Within revPBE, CrGeO4 (Cmmm) is found to have a largest local spin magnetic moment μ_spin of 2.076 μB.

An isolated sheet of Cr4S3OBr4 (biaxial strain ε∥ = +0.5%) was studied in HSE03, where its largest local spin magnetic moment μ_spin equals 3.101 μB.

ZrNiCe2O6 (Fm-3m) was studied in GGA-PBE (remark: doubtful), where its largest local spin magnetic moment μ_spin equals 1.102 μB.

Ni3PdF8 (R-3) was studied in r²SCAN, where its largest local spin magnetic moment μ_spin equals 1.760 μB.

Within GGA-PBE, lacunar spinel GaMo4Se8 is found to have a largest local spin magnetic moment μ_spin of 0.247 μB.

Within GGA-PBEsol, Al3Ru2Ti3 (Pmm2) (remark: doubtful: the run may have ended in a false, metastable or unconverged electronic or spin state) is found to have a largest local spin magnetic moment μ_spin of 0.006 μB.

Within PBE+U, Al3GdC3 (P63/mmc) is found to have a largest local spin magnetic moment μ_spin of 6.880 μB.

Within PBE+U, Ag6TiCr2F18 (P-3m1) is found to have a largest local spin magnetic moment μ_spin of 2.870 μB.

Within r²SCAN, Mn7NaO7F (P3m1) (remark: not the ground state) is found to have a largest local spin magnetic moment μ_spin of 4.530 μB.

Within r²SCAN, VAg2LiO4 (Pmn21) is found to have a largest local spin magnetic moment μ_spin of 0.000 μB.

Within r²SCAN, AgAuV2O4 (Ama2) is found to have a largest local spin magnetic moment μ_spin of 1.830 μB.

NiZn2MoO6 (R3) was studied in r²SCAN, where its largest local spin magnetic moment μ_spin equals 1.650 μB.

AgNdO2 (I41/amd) was studied in HSE03, where its largest local spin magnetic moment μ_spin equals 2.900 μB.

Within PBE+U, Ta2V2Zn2O9 (P-3c1) is found to have a largest local spin magnetic moment μ_spin of 2.630 μB.

Within GGA-PBEsol, MnHfSr2O6 (P4/mmm) (remark: not the ground state) is found to have a largest local spin magnetic moment μ_spin of 2.693 μB.

CsMnOF3 (Pbam) was studied in r²SCAN, where its largest local spin magnetic moment μ_spin equals 3.550 μB.

Within PW91, HgMn2SeTe2 (P3m1) (remark: not the ground state) is found to have a largest local spin magnetic moment μ_spin of 4.274 μB.

CoCd3Se2S2 (Amm2) (FM) was studied in RPBE, where its largest local spin magnetic moment μ_spin equals 2.303 μB.

La9Y2Fe4In9 (Cmmm) was studied in GGA-PBE, where its largest local spin magnetic moment μ_spin equals 1.900 μB.

Within HSE, cubic perovskite potassium nickel trifluoride (Pm-3m) ((001) in-plane biaxial strain of +3%, no out-of-plane cell relaxation) is found to have a largest local spin magnetic moment μ_spin of 1.763 μB. In experiments on unstrained KNiF3 (perovskite, Pm-3m), the ordered moment is 1.9 μB (for Ni, neutron diffraction).

Within rev-vdW-DF2, ordered MnSe0.25Te0.75 (Pmm2) (shear strain of +3.6% between the [100] and [001] directions) is found to have a largest local spin magnetic moment μ_spin of 3.565 μB, an energy relative to the unstrained structure of 1.255 meV atom⁻¹ and a τ of 0.450 GPa.

AlBiFe2O6 (R3) (on the lattice of TiBiFe2O6) was studied in LDA, where its largest local spin magnetic moment μ_spin equals 3.550 μB.

Within PBE+U, MnCoNa2O4 (P2/c) is found to have a largest local spin magnetic moment μ_spin of 3.190 μB.

CoTiSr2O6 (P4/mmm) was studied in LDA (remark: doubtful: the k-mesh, or the interpolation on it, may be too coarse), where its largest local spin magnetic moment μ_spin equals 1.209 μB.

Within LDA, orthorhombic PVO4 (Cmcm) (↑↓↑↓ spin stacking of (001) planes) is found to have a largest local spin magnetic moment μ_spin of 1.710 μB. Experiment gives PVO4 (Cmcm) an ordered moment of 0.8 μB (for V, at 2 K, by neutron diffraction, on a powder).

Mn4YBa2O8 (Cmmm) was studied in PBE+U, where its largest local spin magnetic moment μ_spin equals 4.390 μB.

Cr2OSI2 (Pmm2) (pressurized to 2 GPa) was studied in r2SCAN+rVV10, where its largest local spin magnetic moment μ_spin equals 3.089 μB.

Within PBE+U, FeZnKF6 (Imma) is found to have a largest local spin magnetic moment μ_spin of 4.420 μB.

chromium mononitride (CrN) (I4/mmm) (shear strain of +0.75% between the [110] and [001] directions) was studied in r²SCAN, where its largest local spin magnetic moment μ_spin equals 2.655 μB, its energy relative to the unstrained structure equals 0.292 meV atom⁻¹ and its τ equals 0.994 GPa. Experimentally, unstrained CrN (NaCl type) has an ordered moment of 2.4 μB (for Cr, low temperature, neutron diffraction).

Within PBE+U, LiNiNbO4 (P4322) is found to have a largest local spin magnetic moment μ_spin of 1.790 μB.

Within PBE+U, CrVSr3O6 (C2/c) is found to have a largest local spin magnetic moment μ_spin of 2.870 μB.

NiBi2SiO6 (R3) was studied in r²SCAN, where its largest local spin magnetic moment μ_spin equals 1.680 μB.